Computed values

compound, space group, case, functional, remark, result, experiment
BiSb3S6, R3m, -, PBE+D3, -, theoretical band gap 0.3 eV, -
Sr6CN2Se, P4/mmm, -, DFT (r2SCAN), -, mean electron effective mass 0.10 m_e, -
ZrTi3Si8, Pmm2, -, DFT-PBEsol, -, volume 15 Å³/atom, -
WO2, Pa-3, -, DFT-PBEsol, -, density 11.80 g/cm³; mean distance to the nearest neighbour 2.026 Å; lattice constant a 4.953 Å; mean distance from the W site to its 6 nearest neighbours 2.026 Å, "WO2 (δ, P21/c): density = 10.82 g/cm³ (theoretical (X-ray) density)"
Tl3AsSe2S, Cm, (001)-plane biaxial strain: +1.5%, DFT-PBEsol, -, volume 27 Å³/atom, -
GaAlN2O8, C2, (001)-plane biaxial strain: +1.6%, GW (G0W0 from PBE), -, theoretical smallest direct gap 6.943 eV, -
Fe4STe3, Pmm2, -, DFT (r2SCAN), -, net magnetic moment 1.2 μB/atom, -
open-framework Si (Si24), Cmcm, -3% biaxial strain in the (100) plane, DFT-PBEsol, -, lattice constant a 3.897 Å; lattice constant b 10.37 Å; lattice constant c 12.28 Å; density 2.256 g/cm³; mean distance to the nearest neighbour 2.288 Å; shortest distance from Si to its first shell of neighbours 2.283 Å, "Si (Cmcm): a = 3.818, b = 10.692, c = 12.637 Å (powder X-ray diffraction, on the paper's own axes); unstrained Si (Si24, Cmcm): density = 2.163 g/cm³"
LaYTa2O8, P2, under uniaxial strain of -0.5% in the [010] direction, DFT-PBE, -, volume 13 Å³/atom, -
CdHgSe2, R3m, -, DFT-PBE, -, volume 30 Å³/atom, -
Zr2Br5Cl3, P1, +1.2% biaxial strain in the (010) plane, PBE0@PBE, -, theoretical smallest direct gap 5.049 eV, -
rock-salt BaTe, -, -, DFT (LDA), -, volume 41 Å³/atom, volume = 42.62 Å³/atom (diffraction)
Cu3Sn, P63/mmc, (0001)-plane biaxial strain: -1%, PET-OMat-S (machine-learned potential), -, volume 14 Å³/atom, "unstrained Cu3Sn (Cmcm): volume = 14.29 Å³/atom (293 K, diffraction)"
PdAuSn8, C222, -, DFT-PBEsol, doubtful, density of states within about 0.2 eV of the Fermi level 0.442 states/eV per atom, -
WMoS2Se2, P-6m2, +3% biaxial (0001) strain at constant perpendicular cell length, PBE+D3(BJ), -, "energy relative to the unstrained cell 25.09 meV/atom; mean in-plane stress, positive in tension 6.972 GPa", -
Mn2IrCo, C2/m, -, PET-OMat-S (machine-learned potential), not the ground state, bulk modulus 124 GPa, -